Simulation summary

PBE+D3(BJ) predicts that BiTaF8 (space group Cmmm) has a density of 6.454 g/cm³, a mean distance to the nearest neighbour of 2.016 Å, a lattice constant a of 5.216 Å, a lattice constant b of 7.242 Å, a lattice constant c of 7.382 Å and a mean distance from the Bi site to its 2 nearest neighbours of 2.231 Å.
PBE gives Mg4SSeTe2 (space group Imm2) a density of 4.140 g/cm³, a mean distance to the nearest neighbour of 2.704 Å, a lattice constant a of 5.703 Å, a lattice constant b of 5.706 Å and a lattice constant c of 22.85 Å.
PBE gives SbTe4 (space group P4/mcc) a density of 6.200 g/cm³, a mean distance to the nearest neighbour of 2.932 Å, a lattice constant a of 6.475 Å, a lattice constant c of 8.077 Å and a mean distance from the Sb site to its 8 nearest neighbours of 3.241 Å.
PBE gives TaGe (space group I41md) a density of 11.63 g/cm³, a mean distance to the nearest neighbour of 2.626 Å, a lattice constant a of 3.477 Å, a lattice constant c of 11.98 Å and a mean distance from the Ge site to its 6 nearest neighbours of 2.652 Å.
PBE predicts that B1 RbBr has a density of 3.177 g/cm³, a mean distance to the nearest neighbour of 3.509 Å, a lattice constant a of 7.019 Å and a mean distance from the Rb site to its 6 nearest neighbours of 3.509 Å. Experiment gives it a density of 3.35 g/cm³ (face-centred cubic) and a = 6.854 Å (NaCl structure).
PBEsol predicts that Mg5CuO6 (space group Cm) has a density of 3.525 g/cm³, a mean distance to the nearest neighbour of 2.014 Å, a lattice constant a of 10.23 Å, a lattice constant b of 3.551 Å, a lattice constant c of 7.293 Å and a β of the conventional cell of 91.56 °.
r2SCAN predicts that cubic Cs2AgSbBr6 has a density of 4.569 g/cm³, a mean distance to the nearest neighbour of 3.037 Å, a lattice constant a of 11.23 Å and a mean distance from the Br site to its 2 nearest neighbours of 2.808 Å. In experiments on it, a = 11.158 Å (single crystal, single-crystal X-ray diffraction).
PBEsol predicts that rock-salt LiCl (space group Fm-3m) (+2.4% isotropic strain within the (110) plane) has a density of 2.097 g/cm³, a mean distance to the nearest neighbour of 2.546 Å, a shortest distance from Li to its first shell of neighbours of 2.546 Å, a longest distance from Li to its first shell of neighbours of 2.591 Å and a strain normal to the (110) plane of -1.214 %. In experiments on unstrained LiCl (Fm-3m), the density is 2.068 g/cm³ (single crystal, 295 K).